DFT results

cristobalite-type AlPO4 in I-4, +0.75% uniaxial strain along [100] by r2SCAN -> volume 15.6 Å³ per atom; vs experiment: unstrained AlPO4 (P3121): volume 12.89 Å³/atom (diffraction)